Simulation summary

compound  space group  system  measured  theory  remark  net magnetization [μ_B/atom]
CrNi6Sb  P4/mmm  +1.6% uniaxial strain along [110], other dimensions held  -  r2SCAN meta-GGA  -  0.4
Cd3Y4Fe2  P2/m, #10  AFM, alternating (010) planes  -  HISS  -  0.0
VNi8  I4/mmm, #139  -  -  LDA (VWN)  -  0.0
SrCoNi3O8  R-3m, #166  -  -  r2SCAN meta-GGA  -  0.1
Fe5Al3  Cmmm, #65  uniaxial strain ∥ [001]: +1.5%, transverse dimensions constant  -  DFT-LDA  -  0.4
TiTaFeCo  F-43m, #216  -3% biaxial strain parallel to (001), zero out-of-plane strain  -  r²SCAN+SOC  -  0.5
beta-oxygen (O)  -  under biaxial strain of +2% in the (0001) plane  -  r2SCAN meta-GGA  -  1.0
MnBiO3  Pm-3m, #221  -  MnBiO3 (monoclinic perovskite, C2/c): saturation moment per atom 0.78 μB (ceramic, 5 K, magnetization)  r²SCAN+rVV10  -  0.8
Mn2NiGe  P4/mmm, #123  -  -  DFT (PBEsol)  -  1.2
FeCoNi2  Pmm2, #25  sheared by +2.25% between the [001] and [100] axes  -  MS2  -  1.5
AgCo4Ni3  P3m1, #156  under biaxial strain of -2.25% in the (0001) plane  -  DFT (PBEsol)  -  1.0
Mo3VSe3Te5  P3m1  -  -  DFT-LDA  -  0.1
CsNpCuS3  Cmcm, #63  ε_[010] = +3%, uniaxial  -  HISS  -  0.5
AlMn  P4/mmm, #123  under biaxial strain of +1.2% in the (001) plane  -  WC  not the ground state  0.0
Heusler TaCo2Al  -  under biaxial strain of -2% in the (110) plane  unstrained TaCo2Al (Fm-3m): saturation moment per atom 0.375 μB  DFT (PBEsol)  -  0.5
MgMnZn2N  P4/mmm, #123  -  -  LDA+SOC  not the ground state  0.4
CoV  Pm-3m, #221  -  -  DFT-LDA  -  0.8
UCuSn  P63/mmc, #194  under biaxial strain of +2% in the (0001) plane  -  PBEsol+SOC  -  0.8
UAs2  Pnma, #62  under biaxial strain of +3.6% in the (100) plane  -  r2SCAN meta-GGA  -  0.7
Ce2AgAuSn2  P3m1, #156  -  -  r2SCAN meta-GGA  -  0.3
CoPt5Zn4  P4/mmm, #123  under biaxial strain of +1% in the (001) plane  -  HSE06 hybrid DFT  -  0.3
MnAuLi  I4mm, #107  moments aligned ↑↑↓  -  r2SCAN meta-GGA  -  0.5
NiCo4Ge2  R-3m, #166  under biaxial strain of -0.75% in the (0001) plane  -  DFT (PBEsol)  -  0.3
MnCo2Pd9  P4/mmm, #123  -  -  r2SCAN meta-GGA  -  1.0